Simulation summary

compound; space group; case; observed; theory; remark; result
Li2AuGa; No. 216; -; volume 14.81 Å³/atom (diffraction); PET-MAD-S 1.6 (machine-learned potential); -; volume 14.7 A^3/atom
CdZnSn2O6; No. 146; (10-10) plane strained biaxially by -0.75%; -; SevenNet-l3i5 (machine-learned potential); -; "strain energy Es 0.846 meV/atom; mean in-plane normal stress in the tension-positive convention -1.424 GPa"
Pb2SnSe3; I4/mmm; at 4 GPa; -; PBEsol; -; "a 4.188 Å; lattice parameter c 17.77 Å; density 8.205 g/cc; mean distance to the closest neighbouring atom 2.931 Å; minimum first-shell distance around Sn 2.901 Å; longest Sn bond length in the first coordination shell 2.961 Å"
Au2CuSn3; P63/mmc; -2.25% biaxial strain in the (0001) plane; -; r2SCAN; -; volume 20.9 A^3/atom
Ge5Se4Te; No. 12; -; -; PET-OMat-S (machine-learned potential); -; volume 23.7 A^3/atom
Bi2BrICl4; -; two-dimensional crystal, biaxial in-plane strain ε = +1%; -; GLLB-SC; -; directional harmonic mean hole mass ⟨1/mh*⟩⁻¹ 3.931 m_e
Ga5PAs3Sb; No. 8; -; -; PBE+D3(BJ); doubtful: the gap is so narrow that the bands may be inverted; effective mass of electrons 0.02 m_e
Mo5Ni; No. 65; under 7.5 GPa; -; PBEsol; -; mean density of states in a window of roughly ±0.2 eV centred on EF 0.978 states/eV per atom
TiNbO4; Cmmm; -; -; PBE; -; E_form -2.81 eV atom⁻¹
BiVS4; No. 10; +0.75% [010] uniaxial strain; -; PBE+D3(BJ); -; "highest spin magnetic moment among all atomic sites 0.210 μ_B; strain energy Es 0.293 meV/atom; uniaxial stress (tension positive) 0.713 GPa"
ZnNi2O4; No. 88; -; -; LDA+U; -; "mean density of states in a window of roughly ±0.4 eV centred on EF 0.388 states/eV per atom; DOS spin polarization near EF 99.98 %; highest spin magnetic moment among all atomic sites 1.298 μ_B"
ZrTa3Si4; Pm; -; -; PET-MAD-S 1.6 (machine-learned potential); -; compression modulus 186 GPa
B2 YMg; No. 221; -; -; WC; -; "mean density of states in a window of roughly ±0.2 eV centred on EF 1.260 states/eV per atom; mean carrier speed at the Fermi energy 3.004 10⁵ m/s"
Al3P2As; No. 164; (0001) plane strained biaxially by +3%; -; PBEsol; -; volume 17.2 A^3/atom
PbSiP2; No. 160; -; -; rVV10; -; E_form 0.07 eV atom⁻¹
CuGeSTe; R3m; -; -; PET-OMat-S (machine-learned potential); -; volume 20.0 A^3/atom
Tl2CdSnTe4; No. 121; -1.5% [110] uniaxial strain; -; MS2; -; directional harmonic mean hole mass ⟨1/mh*⟩⁻¹ 0.418 m_e
PbTi2HfO6; No. 155; -; -; SevenNet-l3i5 (machine-learned potential); without LO-TO splitting; ω_max(Γ) 568 1/cm
ScInSe3; No. 156; -; -; PBE0; -; calculated band-gap energy 2.46 eV
Sr2TiSnO6; No. 87; +3% [001] uniaxial strain; -; r2SCAN; -; effective mass of electrons 0.57 m_e
Hf2MoNb2N5; No. 107; -; -; WC; -; mean density of states in a window of roughly ±0.2 eV centred on EF 0.412 states/eV per atom
Pb2NbSnO6; No. 123; -; -; SevenNet-l3i5 (machine-learned potential); -; volume 14.0 A^3/atom
Ag2ZnSiSe4; No. 82; under uniaxial strain of +2% in the [100] direction, other dimensions fixed; -; PBEsol+D3(BJ); -; calculated min. direct gap 0.619 eV
GeSi5; P3m1; -1% uniaxial strain along [0001]; -; PBE; -; ⟨ε⊥⟩ 0.164 %